Simulation summary

With PBEsol, we obtain for ZrHfNi4Si4 (No. 65) a mass per unit volume of 7.688 g cm⁻³, an average distance from each atom to its closest neighbor of 2.369 Å, an a-axis lattice constant of 5.266 Å, a b-axis lattice constant of 9.613 Å, a c-axis lattice parameter of 5.263 Å and a mean separation ⟨d⟩ between nickel and its 4 closest neighbors of 2.243 Å. With WC, we obtain for antifluorite Mg2Si a mean atomic volume of 21.4 A^3/atom. In the lab, it shows a volume of 21.34 Å³/atom (diffraction). Calculations on a (0001) film of Sn2Cr (about 10 Å thick) with PBE yield a net magnetization of 0.98 μ_B/atom. With HSE06@PBE, we obtain for the (110) surface of Ge2N2O (No. 44) (8.8 Å film) an ionisation energy of 7.72 eV. Calculations on the (001) surface of open-framework Si (Si24) (6.4 Å film, hydrogen-capped) with PBE yield an ionisation energy of 4.55 eV. With PBEsol, we obtain for CoAgO2 (No. 166) an a-axis lattice constant of 2.843 Å, a c-axis lattice parameter of 18.37 Å, a mass per unit volume of 7.704 g cm⁻³, an average distance from each atom to its closest neighbor of 1.950 Å and a minimum interatomic distance of 1.894 Å. In experiments on it, a = 2.873, c = 18.336 Å (3-layer polytype, powder). Calculations on a substitutional palladium impurity at the gold site in CaF2-type In2Au (1 in 8) with PBE (remark: doubtful) yield a substitution energy of -0.39 eV. Calculations on Pb2Cd3MgO8 (No. 166) with MACE-MPA-0 (machine-learned potential) yield a mean atomic volume of 14.5 A^3/atom. Calculations on a substitutional silicon impurity at the indium site in InMo6As (No. 200) (1 in 4) with r²SCAN+SOC yield a mean density of states in a window of roughly ±0.4 eV centred on EF of 0.508 states/eV per atom. Calculations on a sheet of BiSbSeTe2 (No. 160) (2 layers) with PBE+D3(BJ) (remark: doubtful) yield an ionisation energy of 4.85 eV. Calculations on the (11-20) surface of WZ AlAs (12.0 Å film) with PBEsol yield a γ_surf of 0.74 J/m2. Calculations on the (010) surface of AlBP2 (No. 8) (8.3 Å film) with PBEsol yield a workfunction of 5.05 eV. With PBE, we obtain for a substitutional copper impurity at the nickel site in ullmannite NiSbS (1 in 8) a mean density of states in a window of roughly ±0.4 eV centred on EF of 0.419 states/eV per atom. With vdW-DF-cx, we obtain for a sheet of WSTe (No. 186) (1 layer) a calculated Eg (direct) of 1.680 eV. With PBEsol, we obtain for ZrRbKF6 (No. 164) (remark: doubtful) a directional harmonic mean hole mass ⟨1/mh*⟩⁻¹ of 7.829 m_0. Calculations on the (11-20) surface of SrCa3O4 (R-3m) (5.2 Å film) with PBEsol yield a calculated Eg (direct) of 1.405 eV. With SCAN, we obtain for the (001) surface of rock salt NaF (9.3 Å film) a conduction band minimum below the vacuum level of 0.68 eV. Calculations on CdPbSTe (No. 160) with LDA yield a calculated HOMO-LUMO gap of 0.000 eV. Calculations on a neutral copper monovacancy (site 3 of 3) in η2-CuAl (No. 12) (30-atom cell, Cu-rich) with r²SCAN+D4 (remark: doubtful: it includes the strain energy of another functional's geometry) yield a defect formation energy of 0.96 eV. Calculations on SnSi2CGe2 (No. 44) with PET-OMAD-S (machine-learned potential) yield a G_VRH of 37.24 GPa and a Young's modulus E in the Hill approximation of 98.25 GPa. Calculations on the (11-20) surface of CoCu (P-6m2) (7.4 Å film) with MEAM (force field) yield a γ_surf of 1.69 J/m2. With PBE+U, we obtain for the (010) surface of ZnTiO3 (Pna21) (7.6 Å film) a conduction band minimum below the vacuum level of 3.81 eV. Calculations on a neutral niobium monovacancy in a sheet of NbS2 (36-atom cell) with PBE yield a vertical height h between the lowest and highest atoms of 3.172 Å, an average outward breathing displacement of the defect's nearest neighbours of 0.010 Å and a maximum change in position of a host atom of 0.304 Å. Calculations on GeHf2O6 (No. 21) with PBE yield a mean atomic volume of 22.6 A^3/atom.